Calculated properties

In₃As₂Sb (Imm2, No. 44), (100) face, 6.7 Å film
functional: PBE
IP: 4.8 eV

BAlN₂ (Pmn2₁, No. 31), (010) face, 20.2 Å film
functional: PBEsol
IP: 4.7 eV

BaLiTeF (P4/nmm, No. 129), (100) face, 8.9 Å film
functional: PBEsol
IP: 3.9 eV

Ge₂SeS (Pmc2₁, No. 26), two-dimensional crystal, 3 layers
functional: rev-vdW-DF2
remark: doubtful
IP: 4.6 eV
measured: Ge2SeS (alloy, Pnma): ionisation energy = 5.6 eV (XPS)

Ca₂SbCl (P3m1, No. 156), (112̄0) face, 4.6 Å film
functional: PBEsol
IP: 4.2 eV

rock-salt PbSe (Fm-3m), (001) surface, 12.4 Å film
functional: PBEsol
IP: 4.4 eV

lonsdaleite (C), (101̄0) face, 6.5 Å film, hydrogen-capped
functional: PBEsol
IP: 3.2 eV

chalcopyrite CdGeAs₂ (I4̄2d, No. 122), (110) face, 12.6 Å film
functional: r2SCAN+D3(BJ)-ATM
IP: 5.2 eV

ZrGeTe₄ (Cmc2₁, No. 36), (110) face, 3.9 Å film
functional: PBE0@PBE
IP: 5.8 eV

BAl₂As₂Sb (Imm2, No. 44), (100) face, 3.9 Å film
functional: PBE+D3(BJ)
IP: 5.4 eV

In₂NP (P3m1, No. 156), (112̄0) face, 7.6 Å film
functional: LDA
IP: 5.5 eV

Si₃H, two-dimensional crystal
functional: PBE
IP: 4.7 eV